DFT results

crystal, symmetry, system, theory, remark, "calculated smallest direct band-gap energy E_g,dir [eV]", measured
α′-NaV₂O₅, -, -, HSE06+D3, -, 1.61, "optical gap = 0.9 eV (single crystal, 300 K, ellipsometry)"
half-Heusler ZrNiSn, F4̄3m, -, OFR2, -, 1.09, "smallest direct gap = 1.0 eV (half-Heusler, single crystal, optical reflectivity with Kramers-Kronig analysis)"
Cs₃Cu₂I₅, Pnma, using the r2SCAN-rVV10 relaxed structure, r2SCANh, -, 3.77, "optical gap = 4.25 eV (as the lowest-energy peak, at 10 K, by photoluminescence excitation spectroscopy, on a single crystal)"
Nd2Te3, Pnma, on the r2SCAN+rVV10 structure, mBJ, 4f levels left out, 0.31, "Nd2Te3 (Th3P4 type, I-43d): band gap = 0.6 eV"
yellow-phase CsSnI3, Pnma, -, "HSE06, corrected for spin-orbit coupling", -, 2.63, -
cubic GeTe, -, -, PBE0, -, 0.90, -
CdMoTeO₆, P4̄2₁m, -, HSE06, -, 4.66, band gap = 3.59 eV (tetragonal)
EuVO4, I41/amd, -, B3LYP, -, 3.26, -
CdIn2S4, Fd-3m, on the r2SCAN structure, G0W0 from PBE, -, 2.20, "smallest direct gap = 2.62 eV (spinel, 300 K, allowed transition, optical)"
AuTeI, P2₁/c, using the r2SCAN-rVV10 relaxed structure, PBEsol-1/2, -, 1.23, "optical gap = 0.9 eV (approximate value, spectral reflectance)"
Ba₂SmInSe₅, Cmc2₁, using the r2SCAN-rVV10 relaxed structure, DD-RSH-CAM, 4f levels left out, 2.41, -
rhombohedral BiI₃, -, using the r2SCAN-rVV10 relaxed structure, G0W0 from r2SCAN, -, 3.57, "smallest direct gap = 1.96 eV (single crystal, spectroscopic ellipsometry)"
NaSb, P21/c, on the r2SCAN+rVV10 structure, HSE06, -, 1.11, band gap = 0.82 eV
La₂O₂Te, I4/mmm, -, revPBE+D3, -, 2.22, -
Sr₂Bi₂O₅, Pnma, structure relaxed at the r²SCAN level, CAM-B3LYP, -, 6.07, -
wurtzite BeO, P63mc, -, r2SCAN+rVV10, -, 8.54, band gap = 10.4 eV
NaH3Se2O6, P21/c, -, B3LYP, -, 6.30, "optical gap = 4.95 eV (α, single crystal, 293 K, optical absorption edge)"
chalcopyrite CuAlS₂, I4̄2d, -, r2SCANh, -, 3.01, band gap = 3.5 eV (chalcopyrite)
β-GaS, P63/mmc, on the r2SCAN+rVV10 structure, r2SCAN0, -, 3.73, "smallest direct gap = 2.8 eV (298 K, approximate one-photon absorption edge)"
chalcostibite CuSbS₂, Pnma, -, revPBE, -, 0.80, "smallest direct gap = 1.6 eV (300 K, optical absorption)"
Tl₆SeI₄, P4/mnc, using the r2SCAN-rVV10 relaxed structure, "G0W0 from r2SCAN, plus r2SCAN's shift by spin-orbit coupling", -, 2.23, "band gap = 1.86 eV (tetragonal, direct)"
Bi₂CdS₄, C2/m, using the r2SCAN-rVV10 relaxed structure, QSGW, -, 2.35, -
AlSb, -, using the r2SCAN-rVV10 relaxed structure, HSE06, -, 2.32, smallest direct gap = 2.32 eV
frohbergite (FeTe₂), -, -, r2SCANh, -, 1.59, -